DFT results

Within MACE-MPA-0 (machine-learned potential), Ba2ZrTiO6 (space group Pmm2) (at 3 GPa) is found to have a volume of 14.2 Å^3/atom.
Within PET-OMAD-S (machine-learned potential), Si$_{4}$C$_{3}$Ge (space group P-4m2, #115) is found to have a volume of 12.4 Å^3/atom.
Within DFT-PBE, ordered Ta$_{0.5}$Nb$_{0.5}$P (space group Imm2, #44) is found to have a volume of 15.9 Å^3/atom.
Within LAK, AgCuPdSb (space group F-43m, #216) is found to have a volume of 18.2 Å^3/atom.
LuVHg (space group Fmm2, #42) was studied in MACE-MPA-0 (machine-learned potential), where its volume equals 21.0 Å^3/atom.
hexagonal ReS8W3 (space group P-6m2, no. 187) was studied in PBE+D3(BJ), where its volume equals 17.3 Å^3/atom.
Within DFT-PBE, B$_{12}$PbSn (space group P4/mmm, #123) (under 12 GPa pressure) is found to have a volume of 10.0 Å^3/atom.
GaN$_{5}$O$_{14}$ (space group I-4, #82) (under 4.5 GPa pressure) was studied in rev-vdW-DF2, where its volume equals 10.4 Å^3/atom. Experimentally, GaN5O14 (C2) at ambient pressure has a volume of 12.78 Å³/atom (173 K, diffraction).